Simulation summary

At the rev-vdW-DF2 level, Pb4SSe3 (space group Pmm2) shows a density of 7.951 g/cm³, a mean distance to the nearest neighbour of 3.025 Å, a lattice constant a of 4.321 Å, a lattice constant b of 12.27 Å, a lattice constant c of 4.324 Å and a mean distance from the Pb site to its 3 nearest neighbours of 3.035 Å.

Experimentally, K4CdP2 (R-3m) has a = 5.681 Å (single crystal, single-crystal X-ray diffraction). At the PBEsol level, K4CdP2 (space group R-3m) shows a density of 2.234 g/cm³, a mean distance to the nearest neighbour of 2.893 Å, a lattice constant a of 5.629 Å, a lattice constant c of 26.87 Å and a mean distance from the Cd site to its 2 nearest neighbours of 2.390 Å.